| formula | space group | case | functional | remark | result | expt. |
|---|---|---|---|---|---|---|
| orthorhombic ordered Zr0.5Ti0.5Si2 | #22 | ε_biax = +0.8% in the (010) plane | r2SCAN | - | largest Si–ligand distance in the first coordination shell 3.324 angstrom; εzz (z normal to the (010) plane) -0.176 % | - |
| trigonal HfOSSn | #156 | - | SCAN | - | formation energy per atom -1.56 eV per atom | - |
| trigonal ordered In0.5Ga0.5Se0.75Te0.25 | #156 | - | HSE06 | - | computed energy band gap 0.66 eV | - |
| triclinic GeInO7ScSi | #1 | ε_biax = -2.4% in the (001) plane | PBEsol | - | lattice parameter a 4.713 angstrom; lattice constant b 5.306 angstrom; cell length c 5.543 angstrom; density 4.723 g/cm3; mean nearest-neighbor separation 1.748 angstrom; d_min(In–first shell) 2.098 angstrom | - |
| tetragonal AgAu2N (silver gold nitride) | #123 | ε_biax = +0.5% in the (001) plane | PET-OMat-S (machine-learned potential) | without LO-TO splitting | highest Γ-point phonon frequency 456 cm^-1 | - |
| TaNbAsP | Imm2 | +2% biaxial strain in the (001) plane | PBEsol | - | computed energy band gap 0.00 eV | - |
| hexagonal MoFe6Co intermetallic | #187 | - | MACE-MPA-0 (machine-learned potential) | - | elastic modulus C44 24.56 GPa; νH 0.419 | - |
| Mo2NbS4SeTe | - | 2D sheet | PBEsol | doubtful | electron work function 5.18 eV | - |
| tetragonal ordered Hf0.75Zr0.25Se2 | #111 | - | RPBE | doubtful: it includes the strain energy of another functional's geometry | formation energy per atom -0.93 eV per atom | - |
| B2 AlRu | #221 | - | PBE | - | average volume per atom 13.5 Å³ per atom | volume = 13.39 Å³/atom (diffraction) |
| monoclinic NbInBi intermetallic | #9 | - | PET-OMat-S (machine-learned potential) | - | frequency of the lowest Γ-point optical mode (negative values denote imaginary frequencies) 44.13 cm^-1 | - |
| tetragonal CoCuAl2 intermetallic | #123 | - | PBE | - | total magnetic moment per atom 0.12 Bohr magnetons per atom | - |